Measurements on Te (A8, P3121) find a work function of 4.73 eV (thermionic). Within LAK, the (0001) surface of trigonal Te (P3121) (15.9 Å film) is found to have a workfunction of 4.37 eV.
When CoSi (P213) is measured, the work function is 4.87 eV (polycrystal). Within rSCAN, a FeSi-type cobalt monosilicide(001) slab (film 8.8 angstroms in thickness) is found to have a workfunction of 4.60 eV.
Experiment gives Pt2Si (I4/mmm) a work function of 5.17 eV (photoemission in ultrahigh vacuum). an alpha-diplatinum silicide(100) slab (film 3.9 angstroms in thickness) was studied in GGA-PBEsol, where its workfunction equals 5.46 eV.
Within GGA-PBEsol, the (001) surface of IrCoSi2 (P21) (13.7 Å film) is found to have a workfunction of 4.75 eV.
Within GGA-PBEsol, a Hf$_2$ZrMoPb$_2$(001) slab (Immm, no. 71) (film 15.1 angstroms in thickness) is found to have a workfunction of 4.09 eV.
a MgMnMo$_2$N$_4$(11$\bar{2}$0) slab (P$\bar{3}$m1, no. 164) (film 4.3 angstroms in thickness) was studied in GGA-PBEsol, where its workfunction equals 4.12 eV.
Measurements on ZrN (Fm-3m) find a work function of 3.9 eV. a rock salt zirconium nitride(001) slab (film 4.6 angstroms in thickness) was studied in RPBE, where its workfunction equals 1.74 eV.
When NbC (Fm-3m) is measured, the work function is 4.02 eV (298 K). a B1 niobium carbide(001) slab (film 13.4 angstroms in thickness) was studied in RPBE, where its workfunction equals 3.55 eV.
The (11-20) surface of NbWC (P3m1) (6.2 Å film) was studied in LDA, where its workfunction equals 3.74 eV.
a NiRu(110) slab (P4/mmm, no. 123) (film 7.2 angstroms in thickness) was studied in vdW-DF-cx, where its workfunction equals 5.14 eV.
The (11-20) surface of AlB2 (P6/mmm) (6.0 Å film) was studied in GGA-PBE, where its workfunction equals 4.88 eV.
Within r²SCAN, the (11-20) surface of LiFeO2 (R-3m) (8.4 Å film) (remark: doubtful) is found to have a workfunction of 4.22 eV.